Computed values

crystal, symmetry, case, functional, result, observed
Pd4Ag5, Immm, +3% biaxial strain in the (100) plane, r2SCAN meta-GGA, a-axis lattice constant 2.786 Å; length of lattice vector b 8.792 Å; c-axis lattice parameter 12.26 Å; crystal density 10.67 g/cm3; mean NN distance 2.786 Å; shortest Ag–neighbor distance in the first coordination shell 2.786 Å, -
triclinic C₇H₁₀N₂O₂, P1̄, P = 4 GPa, r2SCAN+D3(BJ), a-axis lattice constant 5.704 Å; length of lattice vector b 5.802 Å; c-axis lattice parameter 10.09 Å; crystal density 1.747 g/cm3; mean NN distance 1.119 Å; shortest C–neighbor distance in the first coordination shell 1.077 Å, -
orthorhombic Fe₃Pt₂PdNi₆, Pmm2, -, DFT (PBEsol), a-axis lattice constant 3.614 Å; length of lattice vector b 3.649 Å; c-axis lattice parameter 10.82 Å; crystal density 11.82 g/cm3; mean NN distance 2.517 Å, -
monoclinic CCl₃F₃Si, C2/m, +1.6% uniaxial deformation along [100], HSE06+D3, a-axis lattice constant 12.06 Å; length of lattice vector b 9.333 Å; c-axis lattice parameter 6.316 Å; crystal density 1.905 g/cm3; mean NN distance 1.669 Å; shortest Cl–neighbor distance in the first coordination shell 2.008 Å, "CCl3F3Si (C2/m): a = 11.644, b = 9.383, c = 6.227 Å (single crystal, single-crystal X-ray diffraction, on the paper's own axes)"
CuC2N3, Pnma, +2% biaxial strain in the (001) plane, r2SCAN meta-GGA, a-axis lattice constant 15.67 Å; length of lattice vector b 3.548 Å; c-axis lattice parameter 5.981 Å; crystal density 2.589 g/cm3; mean NN distance 1.297 Å; shortest Cu–neighbor distance in the first coordination shell 1.808 Å, -
Ti4Al2CN, P-31m, at 10 GPa, r2SCAN meta-GGA, a-axis lattice constant 5.140 Å; c-axis lattice parameter 13.35 Å; crystal density 4.429 g/cm3; mean NN distance 2.236 Å; shortest Al–neighbor distance in the first coordination shell 2.763 Å; longest Al–X distance (X = first-shell neighbor) 2.968 Å, "Ti2AlC0.5N0.5 (alloy, hexagonal, P63/mmc) at ambient pressure: density = 4.2 g/cm³ (polycrystal, experimental density)"
AgTlVF6, F-43m, -, r2SCAN meta-GGA, a-axis lattice constant 8.510 Å; crystal density 5.143 g/cm3; mean NN distance 2.046 Å; shortest V–neighbor distance in the first coordination shell 1.856 Å; longest V–X distance (X = first-shell neighbor) 1.856 Å, -
hexagonal Cu₂GaFeO₄, P6̄m2, -, HSE06 hybrid DFT, a-axis lattice constant 3.008 Å; c-axis lattice parameter 22.89 Å; crystal density 5.866 g/cm3; mean NN distance 1.886 Å; shortest Fe–neighbor distance in the first coordination shell 2.022 Å; longest Fe–X distance (X = first-shell neighbor) 2.022 Å, -
rhombohedral arsenic trioxide (As₂O₃), R3m, -, HSE06+D3, a-axis lattice constant 5.298 Å; crystal density 3.558 g/cm3; mean NN distance 1.795 Å; shortest As–neighbor distance in the first coordination shell 1.795 Å; longest As–X distance (X = first-shell neighbor) 1.795 Å, "As2O3 (cubic, Fd-3m): density = 3.87 g/cm³"
orthorhombic Hf₃Ni₄Ge₄, Immm, -, r2SCAN meta-GGA, a-axis lattice constant 3.881 Å; length of lattice vector b 6.463 Å; c-axis lattice parameter 12.83 Å; crystal density 10.95 g/cm3; mean NN distance 2.478 Å, -
monoclinic CoCu₆Al₇, P2/m, +0.75% equibiaxial strain in (001), r2SCAN meta-GGA, a-axis lattice constant 6.616 Å; length of lattice vector b 2.918 Å; c-axis lattice parameter 9.290 Å; crystal density 5.881 g/cm3; mean NN distance 2.514 Å; shortest Cu–neighbor distance in the first coordination shell 2.526 Å, -
rhombohedral Ta₂GaSe₂, R3̄m, -, r2SCAN+D3(BJ), a-axis lattice constant 3.262 Å; c-axis lattice parameter 31.67 Å; crystal density 10.06 g/cm3; mean NN distance 2.586 Å; shortest Se–neighbor distance in the first coordination shell 2.540 Å; longest Se–X distance (X = first-shell neighbor) 2.540 Å, -
TiIr2Ga, I4/mmm, -2% uniaxial strain along [001], r2SCAN meta-GGA, a-axis lattice constant 4.105 Å; c-axis lattice parameter 6.745 Å; crystal density 14.67 g/cm3; mean NN distance 2.656 Å; shortest Ti–neighbor distance in the first coordination shell 2.656 Å; longest Ti–X distance (X = first-shell neighbor) 2.903 Å, -
tetragonal V₃Se, I4̄2m, +1.5% uniaxial deformation along [001], r2SCAN meta-GGA, a-axis lattice constant 9.546 Å; c-axis lattice parameter 4.808 Å; crystal density 7.028 g/cm3; mean NN distance 2.435 Å; shortest Se–neighbor distance in the first coordination shell 2.464 Å; longest Se–X distance (X = first-shell neighbor) 2.481 Å, -
monoclinic Au₂Co₂TeO₆, C2/m, +3% equibiaxial strain in (010), r2SCAN meta-GGA, a-axis lattice constant 5.509 Å; length of lattice vector b 9.088 Å; c-axis lattice parameter 6.526 Å; crystal density 7.700 g/cm3; mean NN distance 1.999 Å; shortest Te–neighbor distance in the first coordination shell 1.921 Å, -
tetragonal Ca₃In₂O₆, I4/mmm, P = 6 GPa, r2SCAN meta-GGA, a-axis lattice constant 4.011 Å; c-axis lattice parameter 19.01 Å; crystal density 4.842 g/cm3; mean NN distance 2.097 Å; shortest O–neighbor distance in the first coordination shell 2.036 Å; longest O–X distance (X = first-shell neighbor) 2.127 Å, -